DFT results

TiGeSi2N4O2 (P1)
functional: DFT-PBEsol
atomic volume: 14 Å^3/atom

TiNb$_{2}$CN$_{2}$ (I4mm)
functional: DFT-PBE
atomic volume: 11 Å^3/atom

ordered MoSe$_{0.5}$S$_{1.5}$ (Cm)
functional: PBE+D3(BJ)
atomic volume: 18 Å^3/atom

Si$_{2}$GeC (P$\bar{4}$m2)
functional: DFT-PBEsol
atomic volume: 15 Å^3/atom

Sc$_{3}$CuS$_{3}$TeSe (P$\bar{6}$)
functional: DFT-PBE
atomic volume: 31 Å^3/atom

Zn2TeS (P-4m2)
functional: DFT-PBEsol
atomic volume: 24 Å^3/atom

ordered MnSb$_{0.25}$As$_{0.75}$ (P$\bar{6}$m2)
functional: DFT-PBE
atomic volume: 17 Å^3/atom

ordered CdSe$_{0.5}$S$_{0.5}$ (Pmn2$_{1}$)
functional: DFT-r2SCAN
atomic volume: 27 Å^3/atom

Ni$_{6}$As$_{2}$P (P$\bar{6}$)
functional: DFT-PBEsol
atomic volume: 12 Å^3/atom

SnGeSeS3 (P1)
functional: PET-OMat-S (machine-learned potential)
atomic volume: 29 Å^3/atom

TiNbO4 (I-4m2)
functional: DFT-PBE
atomic volume: 13 Å^3/atom

Ge4Si (C2/m)
functional: DFT-PBEsol
atomic volume: 22 Å^3/atom

ZrTi$_{2}$VSi$_{4}$ (Pmmm)
functional: DFT-PBEsol
atomic volume: 15 Å^3/atom

PtPd$_{2}$NiSi$_{4}$ (Pm)
functional: DFT-PBEsol
atomic volume: 14 Å^3/atom

In$_{2}$CS (P3m1)
functional: PET-MAD-S 1.6+D3(BJ) (machine-learned potential)
atomic volume: 21 Å^3/atom

KBa$_{3}$ (Fm$\bar{3}$m)
functional: DFT-PBEsol
atomic volume: 61 Å^3/atom

cubic vacancy-ordered double perovskite rubidium hexaiodostannate
functional: PBEsol+D3(BJ)
atomic volume: 38 Å^3/atom
observed: volume = 43.36 Å³/atom (diffraction)

TiNbGe2Si2 (C2)
functional: DFT-PBEsol
atomic volume: 15 Å^3/atom

In$_{3}$GaAs$_{2}$N$_{2}$ (Pm)
functional: DFT-PBEsol
atomic volume: 20 Å^3/atom

Pr$_{2}$Ni$_{2}$I (P6$_{3}$/mmc)
functional: DFT-PBE
atomic volume: 26 Å^3/atom

CdHgZn$_{2}$Se$_{4}$ (Pm)
functional: MACE-MPA-0 (machine-learned potential)
atomic volume: 27 Å^3/atom

Co$_{2}$NiPtSi$_{8}$ (I4/mmm)
functional: PET-OMat-S (machine-learned potential)
atomic volume: 14 Å^3/atom

MgZnSe2 (P63mc)
functional: DFT-PBE
atomic volume: 25 Å^3/atom

magnesium metavanadate (MgV$_{2}$O$_{6}$) (C2/m)
functional: DFT-r2SCAN
atomic volume: 11 Å^3/atom
observed: volume = 11.28 Å³/atom (diffraction)